We ran DFT-PBE on WRuO4 in Cmmm (remark: doubtful: it includes the strain energy of another functional's geometry) and found that its ΔHf is -1.55 eV per atom. When an ultrathin sheet of Sn2GeTe6 is calculated with r2SCAN+D3(BJ), the ΔHf is 0.04 eV per atom. Experiment gives HfO2 (hafnia) a formation enthalpy of -1113 kJ/mol (298.15 K). When HfO2 in Pca21 is calculated with r2SCAN+D3(BJ)-ATM, the ΔHf is -3.82 eV per atom. We ran optB88-vdW on an ultrathin sheet of HfTiGe2Te8 in #8 (1 layer) (remark: doubtful: it includes the strain energy of another functional's geometry) and found that its ΔHf is -0.32 eV per atom. When Cd5HgS2Se4 in #156 is calculated with DFT-PBEsol, the ΔHf is -0.50 eV per atom. When an ultrathin sheet of ordered WS1.5Se0.5 in #8 (1 layer) is calculated with DFT-PBEsol (remark: doubtful: it includes the strain energy of another functional's geometry), the ΔHf is -0.83 eV per atom. When the magnesium tin selenide MgSn3Se4 in #221 is calculated with WC, the ΔHf is -0.66 eV per atom. In experiments on SiO2 (P41212), the formation enthalpy is -909 kJ/mol (α-cristobalite, 298 K). When low cristobalite (silicon(IV) oxide) is calculated with DFT (LDA), the ΔHf is -3.00 eV per atom. When CoPtGeSi in #31 is calculated with PET-OMat-S (machine-learned potential), the ΔHf is -0.46 eV per atom. We ran DFT-PBE on an ultrathin sheet of Hf3ZrSSe7 in #8 (1 layer) (remark: doubtful: it includes the strain energy of another functional's geometry) and found that its ΔHf is -1.42 eV per atom. When Na2Zn2AsSb in #99 is calculated with rVV10 (remark: doubtful: it includes the strain energy of another functional's geometry), the ΔHf is -0.32 eV per atom. When HfSnS2Se2 in #6 is calculated with PET-OMAD-S+D3(BJ) (machine-learned potential), the ΔHf is -0.94 eV per atom. We ran DFT-PBEsol on the hafnium molybdenum nitride HfMoN2 in #187 (remark: doubtful: it includes the strain energy of another functional's geometry) and found that its ΔHf is -1.08 eV per atom. When the copper aluminum indium oxide Cu3Al2InO6 in #12 is calculated with PBE+D3 (remark: doubtful: it includes the strain energy of another functional's geometry), the ΔHf is -1.72 eV per atom. When Hf2TiCN2 in #156 is calculated with rev-vdW-DF2 (remark: doubtful: it includes the strain energy of another functional's geometry), the ΔHf is -1.72 eV per atom. We ran DFT (LDA) on TiW in P21/m (remark: doubtful: it includes the strain energy of another functional's geometry) and found that its ΔHf is -0.02 eV per atom. We ran DFT-PBE on 1T-titanium(IV) selenide in #164 (remark: doubtful: it includes the strain energy of another functional's geometry) and found that its ΔHf is -1.10 eV per atom. We ran DFT-PBE on K8Ag2Au2BiSb3 in #8 and found that its ΔHf is -0.45 eV per atom. We ran DFT (LDA) on Ti2NbVSi8 in Pmm2 (remark: doubtful: it includes the strain energy of another functional's geometry) and found that its ΔHf is -0.54 eV per atom. In experiments on CdI2 (phase not stated), the formation enthalpy is -48.83 kcal/mol (from solid iodine). When 6H-cadmium diiodide in #156 is calculated with PBEsol+D3(BJ), the ΔHf is -0.93 eV per atom. When EuCo2Si2 in I4/mmm is calculated with DFT-PBE, the ΔHf is -0.68 eV per atom. In the lab, PtSi (Pnma) shows a formation enthalpy of -120 kJ/mol, or -0.62 eV/atom (298.15 K). We ran DFT-PBE on MnP-type platinum monosilicide (remark: doubtful: it includes the strain energy of another functional's geometry) and found that its ΔHf is -0.63 eV per atom. We ran PBEsol+D3(BJ) on BiSbSeTe2 in #10 (remark: doubtful: it includes the strain energy of another functional's geometry) and found that its ΔHf is -0.22 eV per atom. We ran DFT-PBEsol on the lanthanum titanium vanadium oxide La6TiVO12 in #189 and found that its ΔHf is -3.12 eV per atom.